We ran HSE12+SOC on WZrTi2N4 (Pmm2, orthorhombic) and found that its calculated E_gap is 0.00 eV.
When ZnO (F-43m) is calculated with optB86b-vdW (remark: without LO-TO splitting), the maximum zone-center phonon frequency (no LO-TO splitting) is 379 cm-1. Experiment gives ZnO (P63mc) a highest zone-centre phonon of 551.7 cm⁻¹ (single crystal, 10 K, inelastic neutron scattering).
When LaRhH6 (R-3m, rhombohedral) is calculated with HSE06, the calculated E_gap is 2.69 eV.
When CsMgZnBO3Br2 (R3, rhombohedral) is calculated with mBEEF, the calculated E_gap is 4.89 eV.
We ran HSE06 on YRu2Sb2 (I4/mmm, tetragonal) and found that its calculated E_gap is 0.00 eV.
We ran PBEsol+SOC on RuAlCl6 (R-3m) (remark: not the ground state) and found that its net magnetic moment μ is 0.00 Bohr magnetons per atom.
We ran r²SCAN+D4 on In2Bi2S5 (P-3m1, trigonal) and found that its electronic density of states near the Fermi level (within about 0.2 eV) is 0.204 states/eV per atom.
We ran PBEsol on Sr4Zn2SbAsBi2 (Cm) and found that its average volume per atom is 31.2 Å³ per atom.
When ScRhTe (F-43m, cubic) ((001) biaxial strain, ε = +1.5%) is calculated with TPSSh, the calculated smallest direct gap is 0.838 eV, the strain energy Es is 4.710 meV per atom and the average of the two in-plane principal stresses (tension taken as positive) is 2.697 GPa.
When HfRu4Zn2Ge (P4/mmm) is calculated with r2SCAN, the average volume per atom is 14.2 Å³ per atom.
When Zn2TiPbO6 (R3, rhombohedral) is calculated with HSE06, the average volume per atom is 11.2 Å³ per atom.
We ran r2SCAN on Pb3ZnSeTe3 (Amm2, orthorhombic) (remark: doubtful) and found that its hole effective mass mh* harmonically averaged over directions is 0.238 m_e.